Calculated properties

* Ca2PbSi3O9 (P-1): r2SCAN+rVV10 computed band gap 4.88 eV
* Sr24V15O60(PO4) (R3m): hybrid DFT (HSE06) computed band gap with spin-orbit coupling 5.28 eV
* Mg2Rh3Si (Cmmm): DFT (r2SCAN) volume 13.8 Å³ per atom
* (011) MnAsS$_{3}$ surface (No. 12): r2SCAN+rVV10 (remark: perhaps lowered by a distortion) surface energy 0.37 J/m²
* (010) SrB$_{4}$S$_{7}$ surface (No. 31): DFT (r2SCAN) ionization potential 5.20 eV
* (100) MgCu$_{4}$In surface (No. 216): DFT (PBEsol) work function 4.01 eV
* Bi$_{16}$TaNb$_{15}$O$_{64}$ (No. 1): DFT (r2SCAN) density 7.38 g/cm³, energy above competing phases 23 meV/atom, cohesive energy 5.65 eV/atom
* Au3F8 (P21/c): r2SCAN+D4 energy of formation -1.13 eV per atom
* YNiGa$_{3}$ (No. 62): DFT (r2SCAN) bulk modulus 100 GPa
* Rb$_{2}$TiO$_{3}$ (No. 63): r2SCAN+rVV10 computed band gap 4.02 eV
* CuPt-ordered GaAlAs2 (R3m): r2SCAN+rVV10 density 4.53 g/cm³, energy above competing phases 3 meV/atom, cohesive energy 3.74 eV/atom
* ZrSnO$_{4}$ (No. 65), strontium substituting for tin (SrSn): r2SCAN, against HSE06's band edges defect's deepest level, from the nearer band edge 1.11 eV
* Te$_{2}$O$_{5}$ (No. 4): r2SCAN+rVV10 net moment 0.00 μB per atom
* chalcopyrite BeSnAs2 (I-42d), (110) surface: the study of adsorption in HSE06+D4 (starting from r2SCAN+rVV10's structures) adsorption energy of C by HSE06+D4 3.84 eV
* Sr7HgTi12O32 (Cm): hybrid DFT (HSE06) computed band gap 4.18 eV
* ZrPdIn$_{2}$ (No. 63), interstitial hydrogen ($\mathrm{H_{i}}$): DFT (r2SCAN) change of the cell's net moment with one H atom added 0.00 μB
* InGaO$_{2}$ (No. 61): hybrid DFT (HSE06) computed least direct gap 1.39 eV
* KNa$_{2}$CuO$_{2}$ (No. 107): an optimally tuned hybrid (PBE-based) tuned share of exact exchange at short range 26.3 %, spread of the Wannier function that it's tuned on 2.51 Å²
* Li$_{2}$BaSrH$_{6}$ (No. 225): r2SCAN+U ΔSCF, scaled to measurement estimated energy of Ce³⁺'s lowest 4f-5d absorption 3.06 eV
* (131) MnFe$_{2}$Ga$_{3}$ surface (No. 65): DFT (r2SCAN) (remark: on (131), C next to Fe, O to Fe and Ga, at a higher saddle than the lowest, with the bond at 1.57 Å) transition-state energy for splitting CO2 in r2SCAN 0.51 eV
* Ta5W4 (I4/mmm): r2SCAN, quasi-harmonic to first order mean linear thermal expansion at 300 K by r2SCAN 5.3 10⁻⁶/K, mean linear thermal expansion from 300 to 1000 K by r2SCAN 5.5 10⁻⁶/K, mean Grüneisen parameter at 300 K by r2SCAN 1.64, thermal pressure coefficient at 300 K by r2SCAN 3.92 MPa/K
* ErPd2Si2 (I4/mmm): RPBE (remark: −2.18 eV on another face) adsorption energy of S by RPBE -1.292 eV
* YSc3O6 (P21/m), element: O: r2SCAN, initial state alone mean initial-state estimate of the O 1s binding energy 526.43 eV, range of the initial-state estimates of O 1s over the sites 0.44 eV
* Dy$_{2}$HfO$_{5}$ (No. 63): a search for hops corrected in HSE06 (with a learned potential, which alone relaxed some or all structures) (remark: here with no correction for the supercell's size) migration barrier for O by vacancies along the easiest path, by HSE06 1.03 eV
* zinc-blende GaN (No. 216), NSP calculation: DFT (r2SCAN) energy of formation -0.62 eV per atom [experiment: GaN (P63mc): formation enthalpy -130 kJ/mol (a quantity whose measured values have been debated)]
* Rb$_{4}$In$_{2}$S$_{5}$ (No. 2): G0W0 with spin-orbit coupling computed band gap 3.99 eV
* CaGeO3 perovskite (Pnma): DFT (r2SCAN) volume 10.4 Å³ per atom [experiment: volume 10.32 Å³/atom (diffraction)]
* MgPtIn (No. 216): r2SCAN+rVV10 net moment 0.00 μB per atom
* (001) Ti$_{5}$Se surface (No. 12): DFT (r2SCAN) surface energy 0.89 J/m²
* La$_{2}$Ag$_{3}$Ga$_{5}$ (No. 115): DFT (PBEsol) energy of formation -0.50 eV per atom
* Ag3SbS4 (Pmn21): DFT (r2SCAN) net moment 0.00 μB per atom
* Rb2SiF6 (Fm-3m), (111) surface: HSE06, as a correction to r2SCAN+rVV10 ionisation energy by HSE06 9.27 eV, electron affinity by HSE06 -0.53 eV